Simulation summary

crystal & symmetry & system & method & remark & result & measured \\
\hline
U₂O₂Te & I4/mmm, no. 139 & - & HISS & - & maximum atom-resolved spin moment 2.068 μ_B & - \\
MgVI₄ & P2/m, no. 10 & - & r²SCAN+rVV10 & - & maximum atom-resolved spin moment 2.652 μ_B & - \\
LaMn₂SiN & Cmcm, no. 63 & -0.75% uniaxial strain along [100] & DFT-r2SCAN & - & maximum atom-resolved spin moment 3.463 μ_B; strain-induced change in total energy 0.528 meV/atom; uniaxial normal stress (compression negative) -1.097 GPa & - \\
Pr₂O₂S & P3̄m1, no. 164 & +1% biaxial strain in the (11-20) plane & PBEsol+U+SOC & - & maximum atom-resolved spin moment 1.853 μ_B; maximum on-site orbital magnetic moment (absolute value) 2.068 μ_B & - \\
NpOSe & P4/nmm, no. 129 & +1.6% uniaxial strain along [100] & DFT-PBEsol & - & maximum atom-resolved spin moment 3.188 μ_B; strain-induced change in total energy 1.922 meV/atom; uniaxial normal stress (compression negative) 2.494 GPa & - \\
eriochalcite (H₄CuO₂Cl₂) & - & at 5 GPa & HSE06+D3(BJ) & - & maximum atom-resolved spin moment 0.734 μ_B & - \\
BaVS₃ & Pm3̄m, no. 221 & at 4 GPa & DFT-PBEsol & doubtful & maximum atom-resolved spin moment 0.280 μ_B & - \\
FrCrTe₂ & R3̄m, no. 166 & - & PBEsol+SOC & - & maximum atom-resolved spin moment 3.161 μ_B; maximum on-site orbital magnetic moment (absolute value) 0.032 μ_B & - \\
PdFe₂Te₄ & C2/m, no. 12 & spins up-up-down-down & LDA (VWN) & - & maximum atom-resolved spin moment 0.891 μ_B; relative energy ΔE (FM start = 0) 23.10 meV per Fe atom & - \\
CoPt₄ & R3̄m, no. 166 & spins parallel & SOGGA & - & maximum atom-resolved spin moment 1.949 μ_B & - \\
V₂AgO₆ & P1̄, no. 2 & at 2 GPa & DFT-HSE06 & doubtful: the run may have ended in a false, metastable or unconverged electronic or spin state & maximum atom-resolved spin moment 0.195 μ_B & - \\
TaNbVO₆ & Cm, no. 8 & spins up-up-down & DFT-PBEsol & - & maximum atom-resolved spin moment 2.411 μ_B; ΔE vs. the state converged from a ferromagnetic initial guess 5.764 meV per V atom & - \\
AuCuFe₂O₄ & P6̄m2, no. 187 & +2.4% biaxial strain in the (0001) plane & DFT-HSE06 & - & maximum atom-resolved spin moment 4.222 μ_B & - \\
MgMnMo₂O₈ & P2, no. 3 & +0.5% biaxial strain in the (010) plane & PBEsol+U & - & maximum atom-resolved spin moment 4.553 μ_B & - \\
Ca₂CuF₈ & C2/m, no. 12 & +1% biaxial strain in the (010) plane & DFT-PBEsol & - & maximum atom-resolved spin moment 0.497 μ_B; strain-induced change in total energy 0.862 meV/atom; average in-plane stress (tensile positive) 1.655 GPa & - \\
FrKMnF5 & Pmmm & +1.8% shear strain between [001] and [100] & M05-2X & - & maximum atom-resolved spin moment 3.739 μ_B & - \\
SmHO₂ & P2₁/m, no. 11 & - & HISS & - & maximum atom-resolved spin moment 4.879 μ_B & - \\
KTiTe₂ & R3m, no. 160 & - & DFT-HSE06 & - & maximum atom-resolved spin moment 1.001 μ_B & - \\
Cs₄IrS₄ & C2/m, no. 12 & +3% uniaxial strain along [100] & PBEsol+SOC & not the ground state & maximum atom-resolved spin moment 1.220 μ_B; maximum on-site orbital magnetic moment (absolute value) 0.310 μ_B & - \\
RbOsBr₆ & R3̄m, no. 166 & at 1 GPa & DFT (LDA) & - & maximum atom-resolved spin moment 1.325 μ_B & - \\
KMoOsO₆ & P312, no. 149 & - & DFT-HSE06 & - & maximum atom-resolved spin moment 2.159 μ_B & - \\
La2FeCoO6 & R-3 & -1.5% uniaxial strain along [0001] & DFT-HSE06 & - & maximum atom-resolved spin moment 4.127 μ_B & - \\
MnCr₂SnSe₆ & R3, no. 146 & on the lattice of MnCr2GeSe6 & DFT-HSE06 & - & maximum atom-resolved spin moment 4.462 μ_B & - \\
VSTe & I2₁2₁2₁, no. 24 & on the lattice of SnSTe & DFT-HSE06 & - & maximum atom-resolved spin moment 1.546 μ_B & - \\
EuPt₄Ag & F4̄3m, no. 216 & - & PBEsol+SOC & not the ground state & maximum atom-resolved spin moment 6.303 μ_B; maximum on-site orbital magnetic moment (absolute value) 0.731 μ_B & - \\
CsOsBr₆ & R3̄m, no. 166 & at 1 GPa & DFT-HSE06 & - & maximum atom-resolved spin moment 2.184 μ_B & - \\
VPt₂S₆ & R3̄, no. 148 & spins alternating (10-10) planes & rVV10 & - & maximum atom-resolved spin moment 1.165 μ_B & - \\
rhombohedral TbOF & - & - & DFT-HSE06 & - & maximum atom-resolved spin moment 5.887 μ_B & - \\
EuLiTeF & P4/nmm & - & PBEsol+SOC & - & maximum atom-resolved spin moment 6.615 μ_B; maximum on-site orbital magnetic moment (absolute value) 0.098 μ_B & - \\
wolframite-type NiMoO4 & P2/c & at 20 GPa & DFT-HSE06 & - & maximum atom-resolved spin moment 1.681 μ_B & NiMoO4 (C2/m) at ambient pressure: ordered moment = 1.45 μB (for Ni, 1.5 K, neutron powder diffraction) \\
CaTiF₅ & C2/m, no. 12 & on the lattice of CaCrF5 & DFT-r2SCAN & - & maximum atom-resolved spin moment 0.882 μ_B & - \\
Ba2MnP2O8 & C2/m & +1.6% biaxial strain in the (001) plane, other dimensions held & GAM & - & maximum atom-resolved spin moment 4.548 μ_B & - \\